EAM (force field) run on CoFe (Cmmm) finished: bulk elastic modulus = 188 GPa; vs measured: CoFe (Pm-3m): bulk modulus = 188 GPa (300 K)